Calculated properties

1T-titanium(IV) telluride, free-standing 2D crystal, 3L by rev-vdW-DF2 -> electron work function 5.09 eV; vs experiment: TiTe2 (1T-CdI2 type, P-3m1): work function 5.5 eV ((001) face, very-low-energy electron diffraction)
Ge1 Ni1 Zr1 (Pnma), (001)-oriented surface, 14.6 Å slab by HSE06 (remark: doubtful: it includes the strain energy of another functional's geometry) -> γ_surf 2.59 J/m²